| Formula | Space group | Case | Method | Remark | ω<sub>max</sub>(Γ) [cm-1] | observed |
|---|---|---|---|---|---|---|
| Cl1 Mg2 P1 | P-6m2 | - | PET-OMat-S (machine-learned potential) | without LO-TO splitting | 322 | - |
| As1 Br1 Mg2 | R3m | - | SevenNet-0+D3(BJ) (machine-learned potential) | without LO-TO splitting | 315 | - |
| ordered W<sub>0.5</sub>Mo<sub>0.5</sub>S<sub>2</sub> | - | two-dimensional crystal | Stillinger-Weber (force field) | without LO-TO splitting | 498 | - |
| Nb1 S5 Ta1 | I4mm | - | SevenNet-0 (machine-learned potential) | without LO-TO splitting | 514 | - |
| Ge3 S1 Se2 | P-3m1 | - | MACE-MPA-0 (machine-learned potential) | without LO-TO splitting | 217 | - |
| fluorite calcium fluoride | - | - | PBE+D3(BJ) | without LO-TO splitting | 319 | highest zone-centre phonon 323 cm⁻¹ (fluorite, single crystal, 300 K, Raman spectroscopy) |
| Bi1 Sb1 Se1 Te2 | - | two-dimensional crystal, biaxially strained in plane by +0.5% | PBEsol | without LO-TO splitting | 177 | - |
| AlB2-type tungsten diboride | P6/mmm | - | MS2 | without LO-TO splitting | 899 | - |